Simulation summary

vdW-DF3-opt1 gives ZrHf4SSe9 [P3m1] (remark: doubtful: the gap is so narrow that the bands may be inverted) a mean electron effective mass of 0.54 m_e.
r2SCAN gives V6Ni3Pt [Amm2] a lattice constant a of 3.608 Å, a lattice constant b of 3.582 Å, a lattice constant c of 19.34 Å, a density of 8.994 g/cm³, a mean distance to the nearest neighbour of 2.542 Å and a shortest distance from Pt to its first shell of neighbours of 2.542 Å.
LDA predicts that Ta3Pb4NaO12 [Im-3m] has a mean electron effective mass of 0.26 m_e.
In the lab, Ti (P63/mmc) shows a Debye temperature of 420 K (low-temperature value). LDA gives Ti [P6/mmm] an elastic Debye temperature of 458.2 K.
LDA predicts that FeMoTi6 [I4/mmm] (+2.25% [001] uniaxial strain, lateral dimensions fixed) has a density of states within about 0.2 eV of the Fermi level of 1.452 states/eV per atom.
vdW-DF3-opt2 gives ReMoNb2Se8 [P3m1] ((0001) in-plane biaxial strain of -3%) a density of states within about 0.4 eV of the Fermi level of 0.588 states/eV per atom.
PET-MAD-S 1.6+D3(BJ) (machine-learned potential) predicts that Sr4As2ClBr [P-1] has a formation energy of -1.95 eV/atom.
r2SCAN+rVV10 predicts that CoZr4N5 [I4/m] (no spin) (remark: doubtful: it includes the strain energy of another functional's geometry) has an energy relative to the ferromagnetic start of 1393 meV per Co atom.
In experiments on SiO2 (P42/mnm), the optical gap is 8.75 eV (single crystal, 290 K, optical absorption threshold). LDA gives SiO2 [C2] a theoretical smallest direct gap of 5.540 eV.
PET-OMat-S (machine-learned potential) gives Ni3IrGe2Si2 [Pm] a bulk modulus of 157 GPa.
HSE06+D3 gives N [P6_3/mmc] ((0001) in-plane biaxial strain of +2%) a mean electron effective mass of 1.65 m_e.
r2SCAN gives Cu4AuHf [F-43m] a volume of 13.6 Å³/atom.